Calculated properties

With GGA-PBEsol, we obtain for MoN2Ti in P6_3/mmc, no. 194 (+1% isotropic strain within the (0001) plane) a length of lattice vector a of 2.862 Å, a unit-cell edge length c of 11.04 Å, a crystal density of 7.289 g cm⁻³, a mean nearest-neighbour distance of 2.144 Å, a distance from titanium to the closest atom in its first coordination shell of 2.135 Å and a longest Ti bond length in the first coordination shell of 2.135 Å.
With GGA-PBEsol, we obtain for a sheet of PtSSe a length of lattice vector a of 3.616 Å, a mean nearest-neighbour distance of 2.428 Å and a thickness d from the bottommost to the topmost atom of 2.524 Å.
With GGA-PBE, we obtain for Al2LiPd in Fm-3m, no. 225 a length of lattice vector a of 6.104 Å, a crystal density of 4.886 g cm⁻³ and a mean nearest-neighbour distance of 2.643 Å. Experimentally, it has a = 6.046 Å (diffraction).
With rev-vdW-DF2, we obtain for Pd2SeS3 in Pc (+1.6% biaxial strain in the (001) plane) a length of lattice vector a of 7.493 Å, a b-axis lattice constant of 5.683 Å, a unit-cell edge length c of 5.659 Å, a crystal density of 5.347 g cm⁻³, a mean nearest-neighbour distance of 2.242 Å and a distance from sulfur to the closest atom in its first coordination shell of 2.106 Å.
Calculations on monoclinic ZrO2 in P21/c (+1% uniaxial strain along [001]) with LDA yield a length of lattice vector a of 5.096 Å, a b-axis lattice constant of 5.170 Å, a unit-cell edge length c of 5.296 Å, a crystal density of 5.951 g cm⁻³, a mean nearest-neighbour distance of 2.072 Å and a distance from zirconium to the closest atom in its first coordination shell of 2.039 Å. In experiments on ZrO2 (P21/c), a = 5.147, b = 5.205, c = 5.319 Å (powder XRD, on the paper's own axes). In experiments on unstrained ZrO2 (monoclinic, P21/c), the density is 5.82 g/cm³.
Calculations on Ta2NbSi6 in C222 (+1.6% biaxial strain in the (001) plane) with GGA-PBE yield a length of lattice vector a of 4.884 Å, a b-axis lattice constant of 8.463 Å, a unit-cell edge length c of 6.565 Å, a crystal density of 7.629 g cm⁻³, a mean nearest-neighbour distance of 2.585 Å and a distance from niobium to the closest atom in its first coordination shell of 2.618 Å.
Calculations on Mg2Ni3P in R-3m, no. 166 (uniaxial strain ε = +0.5% along [0001]) with GGA-PBE yield a length of lattice vector a of 4.982 Å, a unit-cell edge length c of 10.91 Å, a crystal density of 5.433 g cm⁻³, a mean nearest-neighbour distance of 2.439 Å, a distance from phosphorus to the closest atom in its first coordination shell of 2.318 Å and a longest P bond length in the first coordination shell of 2.318 Å. When unstrained Mg2Ni3P (R-3m) is measured, a = 4.971, c = 10.961 Å (X-ray diffraction).
Calculations on 2H-tin(IV) sulfide in P-3m1, no. 164 (+1.2% isotropic strain within the (0001) plane) with PBE+D3(BJ) yield a length of lattice vector a of 3.711 Å, a unit-cell edge length c of 5.735 Å, a crystal density of 4.438 g cm⁻³, a mean nearest-neighbour distance of 2.594 Å, a distance from sulfur to the closest atom in its first coordination shell of 2.594 Å and a longest S bond length in the first coordination shell of 2.594 Å. In experiments on unstrained SnS2 (CdI2 type, P-3m1), a = 3.649, c = 5.902 Å (single crystal, X-ray diffraction). In experiments on unstrained SnS2 (hexagonal, P-3m1), the density is 4.5 g/cm³.